Simulation summary

Crystal & Symmetry & Case & Theory & Average volume per atom [Å³ per atom] & measured \\
\hline
2H-WS2 & P63/mmc & +1% uniaxial strain along [11-20] & PET-OMAD-S+D3(BJ) (machine-learned potential) & 16.6 & unstrained WS2 (P63/mmc): volume 17.68 Å³/atom (diffraction) \\
Cd2HgSTe2 & Cm & - & PET-OMAD-S (machine-learned potential) & 30.9 & - \\
ReIn & P6/mmm & - & SCAN+rVV10 & 19.9 & - \\
MgY$_2$Ag & P4/mmm & - & DFT-HSE06 & 25.8 & - \\
Ca$_2$ZnNSb & P4/mmm & - & DFT-r2SCAN & 20.0 & - \\
Ba$_2$Ca$_2$SbTe$_2$Cl & I4/mmm & - & DFT-r2SCAN & 37.9 & - \\
W$_2$SeS$_2$Te & Cm & - & rVV10 & 21.3 & - \\
CoPtNi4 & P2/m & - & EAM (force field) & 11.3 & - \\
MgHfGa$_6$ & P4/mmm & - & DFT-PBEsol & 16.9 & - \\
Zr2Sn & I4/mmm & - & HISS & 22.2 & - \\
NaAg$_3$Sr$_2$S$_4$ & Cm & - & BEEF-vdW & 23.8 & - \\
Nb3Mo3Al2C4 & P3m1 & - & DFT-r2SCAN & 12.9 & - \\
CsRbSn$_2$F$_6$ & Amm2 & - & DFT-PBEsol & 22.5 & - \\
hafnium monosulfide & I4$_1$md & - & BEEF-vdW & 17.2 & - \\
MgZn3STe3 & Amm2 & - & DFT-HSE06 & 27.7 & - \\
Y4Se3S & Pm-3m & - & PET-OMAD-S (machine-learned potential) & 22.3 & - \\